First-principles data

With DFT (PBEsol), we obtain for a substitutional vanadium impurity at the W site in MoWGe<sub>2</sub>Si<sub>2</sub> (No. 99) (1 in 4) a lattice constant a of 3.242 Å, a lattice parameter c of 8.015 Å, an average of the 10 shortest interatomic distances from the doping site of 2.630 Å and a volume change per atom of -0.586 %.
With DFT (PBEsol), we obtain for a (100) slab of NbTi<sub>5</sub>N<sub>6</sub> (No. 12) (12.7 Å film) an E<sub>vac</sub> − E<sub>F</sub> of 3.13 eV.
With DFT (PBEsol), we obtain for a (001) slab of AlSc<sub>2</sub>N<sub>3</sub> (No. 71) (9.2 Å film) an E<sub>vac</sub> − E<sub>CBM</sub> of 2.49 eV.
With DFT-LDA, we obtain for ordered Ta<sub>0.5</sub>Nb<sub>0.5</sub>Co<sub>3</sub> (No. 123) (remark: doubtful: the average over energy may be far from the value at the Fermi level itself, and can even change the other way) a N(E) within ~0.4 eV of E<sub>F</sub> of 1.153 states/eV per atom.
As measured, BiS2 (C2/m) has an optical gap of 1.1 eV (at an unstated temperature, by UV-Vis-NIR spectroscopy). With PBE0@PBE, we obtain for bismuth disulfide (BiS<sub>2</sub>) (No. 12) a calculated E<sub>gap</sub> of 2.40 eV.
Experiment gives HfO2 (phase not stated) an electron affinity of 2.7 eV. Calculations on a (001) slab of rutile hafnium oxide (11.2 Å film) with HSE06@PBE yield an E<sub>vac</sub> − E<sub>CBM</sub> of 1.61 eV.
With DFT (PBEsol), we obtain for TiZrHfN<sub>3</sub> (No. 5) a N(E) within ~0.4 eV of E<sub>F</sub> of 0.375 states/eV per atom.
With HSE03, we obtain for O<sub>i</sub>[0] in Th<sub>2</sub>SiGeO<sub>8</sub> (No. 119) (48-atom cell) a calculated max. energy gap near E<sub>F</sub> of 5.991 eV and a calculated HOMO-LUMO gap of 5.991 eV.
With DFT (PBE), we obtain for Zn<sub>Cu</sub> (site 1 of 2) in dhcp copper (25% Zn) a N(E) within ~0.4 eV of E<sub>F</sub> of 0.286 states/eV per atom.
With DFT (PBE), we obtain for N<sub>C</sub> (5-fold site) in rhombohedral aluminum carbide (1 in 12) (remark: doubtful) a total spin moment m<sub>s</sub> of the cell of 0.161 μB and a largest atomic spin magnetic moment of 0.003 μB.
With rev-vdW-DF2, we obtain for a free-standing 2D crystal of B<sub>2</sub>CSe (No. 160) (1 layer) (remark: doubtful) an E<sub>vac</sub> − E<sub>CBM</sub> of 3.40 eV.
With DFT (PBE), we obtain for V<sub>Te</sub>[0] (next to 4 Mg) in MnMg<sub>3</sub>Te<sub>4</sub> (No. 115) (32-atom cell, from the pure elements) a ΔE<sub>f</sub> of 3.59 eV.
With DFT-LDA, we obtain for a (100) slab of platinum dibismuthide (PtBi<sub>2</sub>) (No. 139) (10.2 Å film) a N(E) within ~0.2 eV of E<sub>F</sub> of 0.273 states/eV per atom.
Calculations on alpha-BeI2 (Ibam) with PBE+D3(BJ) yield a static k value of 4.9.
Calculations on P<sub>O</sub> (site 1 of 2) in yttrium indium oxide (YInO<sub>3</sub>) (No. 155) (1 in 18) with DFT (PBE) yield a total spin moment m<sub>s</sub> of the cell of 1 μB and a largest atomic spin magnetic moment of 0.442 μB.
Calculations on Sb<sub>Nb</sub> in MoNbS<sub>2</sub>Se<sub>2</sub> (No. 187) (1 in 4) with RPBE (remark: doubtful) yield a N(E) within ~0.4 eV of E<sub>F</sub> of 0.275 states/eV per atom.